Task: estimate the DFT-LDA result for Hf0.5Zr0.5O2:(In,Ta) in the polar Pca2₁ phase, on 3.12% and 3.12% of cation sites respectively (σ = 0, single SQS configuration, Hf15Zr15InTaO64) (remark: not checked against measurements).
Answer: unit-cell parameter a 5.197 angstrom, lattice parameter b 4.995 angstrom and cell length c 5.014 angstrom

Measurements on Ge3Ir2Lu3 (Cmcm) find a = 4.265, b = 10.191, c = 13.989 Å (diffraction, on the paper's own axes).
Q: What does r2SCAN meta-GGA give for orthorhombic Ge3Ir2Lu3 (space group Cmcm) (axes labelled in order of increasing length, a to c)?
A: The a-axis lattice constant is 4.253 angstrom, the b is 10.222 angstrom and the cell length c is 14.015 angstrom.

Q: What does r2SCAN+rVV10 give for beryllium-doped ZrO2 in the polar Pca2_1 phase, Be on 3.12% of cation sites with compensating V_O on 1.56% of O sites ((111) thin film under 0% biaxial strain, one quasirandom Zr31BeO63 supercell) (remark: not checked against measurements)?
A: The unit-cell parameter a is 5.276 angstrom, the lattice parameter b is 5.075 angstrom and the cell length c is 5.064 angstrom.

Task: estimate the DFT-LDA result for zinc blende GaN with Mg on 16.7% of the cation sites and Hf on 16.7% of the cation sites (stress-free, one quasi-random Ga32Mg8Hf8N48 cell) (remark: not checked against measurements).
Answer: unit-cell parameter a 4.561 angstrom

Q: What does r2SCAN meta-GGA give for the disordered A1 (fcc) phase of Al0.917Si0.083?
A: The a-axis lattice parameter is 3.978 angstrom, the mean nearest-neighbour Al-Al distance is 2.816 angstrom, the average Al-Si bond length is 2.797 angstrom and the mean nearest-neighbour Si-Si distance is 2.830 angstrom.

Measurements on Mg0.5Cd0.5Ag (Fm-3m) find a = 6.639 Å (diffraction).
Q: What does r2SCAN meta-GGA give for cubic ordered Mg0.5Cd0.5Ag (space group Fm-3m)?
A: The a-axis lattice constant is 6.641 angstrom.

In experiments on P7Pd9Zr5 (Amm2), a = 3.815, b = 26.319, c = 6.511 Å (diffraction, on the paper's own axes).
Task: estimate the r2SCAN meta-GGA result for orthorhombic P7Pd9Zr5 (space group Amm2) (lattice constants a < c < b).
Answer: a-axis lattice constant 3.827 angstrom, b 26.482 angstrom and cell length c 6.522 angstrom

Q: What does GGA-PBEsol give for wurtzite ZnO alloyed with Be at 8.33% of the cation sites ((0001) thin film under -2% biaxial strain, one quasirandom Zn44Be4O48 supercell) (remark: not checked against measurements)?
A: The unit-cell parameter a is 3.118 angstrom and the cell length c is 5.237 angstrom.

Task: estimate the r2SCAN+rVV10 result for calcium- and silicon-codoped wurtzite Al0.67Sc0.33N, with 8.33% and 8.33% of cation sites occupied, respectively (σ = 0, single SQS configuration, Al24Sc16Si4Ca4N48) (remark: not checked against measurements).
Answer: unit-cell parameter a 3.305 angstrom and cell length c 5.039 angstrom

Task: estimate the DFT-LDA result for zinc blende AlN doped with 83.3% Ga on the cation sites (σ = 0, single SQS configuration, Ga40Al8N48).
Answer: unit-cell parameter a 4.438 angstrom

Task: estimate the r2SCAN+rVV10 result for a periodically repeated stack of (100)-oriented TiO2 and GeO2 layers on a common anatase lattice (1 and 1 cation planes in turn, stress-free, space group P21/m, the ideal anatase cell's axes) (remark: not checked against measurements).
Answer: cell parameter a 3.694 angstrom, b 3.735 angstrom, unit-cell dimension c 9.471 angstrom, formula-unit volume 32.66 Å^3 and max. cell-angle deviation from 90° 0.2 degrees

Q: What does GGA-PBEsol give for layered hexagonal (held flat) Al0.67Sc0.33N with Ca on 18.8% of the cation sites and compensating vacancies on 6.25% of the N sites (stress-free, one quasi-random Al23Sc16Ca9N45 cell) (remark: not checked against measurements)?
A: The unit-cell parameter a is 3.548 angstrom and the cell length c is 4.454 angstrom.